DFT results

Crystal  Space group  System  Theory  Atomic volume [A^3/atom]  experiment
SrCu2In5  C2/m, monoclinic  -  PBEsol  22.4  -
HfTa3C2As2  P3m1  -  PBEsol  14.2  -
Y3ZnIn2Al3  P-62m, hexagonal  -  r2SCAN  22.2  -
BaAg2As2  I4/mmm  -  r2SCAN  23.5  volume 23.02 Å³/atom (295 K, diffraction)
CdHgSn2S2  Pm, monoclinic  -  PBEsol  25.0  -
Cs2SrF4  I4/mmm, tetragonal  under 2 GPa  HSE06  23.1  -
Ti4AsN2S  P-6m2, hexagonal  -  PBEsol  12.1  -
CaZnO2  P4/mmm, tetragonal  -  PET-OMAD-S (machine-learned potential)  11.7  -
Ge2RuNbO6  R3, rhombohedral  -  r²SCAN+rVV10  13.8  -
Ba2VO4  I4/mmm  +3% biaxial strain in the (100) plane  PBEsol  15.0  -
InGa3Al4N8  R3m  -  PBEsol  11.4  -
In4As2NP  Cm, monoclinic  +1% [001] uniaxial strain  MACE-MPA-0 (machine-learned potential)  24.8  -